| Crystal | Space group | System | Method | Remark | Result | experiment |
|---|---|---|---|---|---|---|
| ordered Ge0.2Si0.8C | Imm2, no. 44 | - | GFN1-xTB (tight binding) | doubtful | hole mass (harmonic mean over directions) 0.714 m_e | - |
| Tl6AsSbO6 | Cm, no. 8 | - | DFT (PBE) | - | computed band gap 1.29 eV | - |
| ordered Hf0.5Zr0.5O2 | R-3m, no. 166 | under 6 GPa | DFT (PBEsol) | - | lowest optical phonon at the zone centre (negative if imaginary) 114.5 cm⁻¹ | - |
| P2S3 | C2/m | - | PBE+D3(BJ) | without LO-TO splitting | highest zone-center phonon 448 cm-1 | - |
| rocksalt MgS | Fm-3m, no. 225 | - | DFT (PBEsol) | - | computed band gap 2.73 eV | - |
| Al7PAs6 | R3m | - | DFT (PBE) | - | electron effective mass 0.33 m_e | - |
| ScGe2SbS5 | P3m1, no. 156 | - | DFT (PBE) | doubtful | electron effective mass 0.77 m_e | - |
| PtTaS4 | P2/m, no. 10 | - | rev-vdW-DF2 | - | density of states within about 0.2 eV of the Fermi level 0.581 states/eV per atom | - |
| GaFe2O4 | Imma, no. 74 | -0.5% isotropic strain within the (100) plane | MACE-MPA-0 (machine-learned potential) | - | volume 11.3 Å³/atom | - |
| Si2CN4 | Aea2, no. 41 | -2% isotropic strain within the (001) plane | DFT (PBE) | - | energy relative to the unstrained cell 13.06 meV/atom; mean in-plane stress, positive in tension -6.784 GPa | - |
| VS2 | - | sheet | BLYP | - | magnetic moment 0.32 μB/atom | - |
| SnMgSb2 | R3m, no. 160 | same cell size and shape as MgSnBi2 | LDA+SOC | - | mean Fermi velocity 3.356 10⁵ m/s | - |
| wurtzite AlN | - | applied [0001]–[1-100] shear of +1.2% | r2SCAN+D3(BJ)-ATM | without LO-TO splitting | highest zone-center phonon 745 cm-1 | AlN (F-43m): highest zone-centre phonon 646 cm⁻¹ (film, infrared spectroscopic ellipsometry) |
| SnTiSe | P3m1, no. 156 | - | DFT (PBE) | without LO-TO splitting | highest zone-center phonon 288 cm-1 | - |
| TiAl2PbO6 | P4/mmm, no. 123 | - | DFT (r2SCAN) | - | formation energy -2.47 eV/atom | - |
| InLiO | P4/mmm | - | DFT (PBEsol) | - | volume 13.2 Å³/atom | - |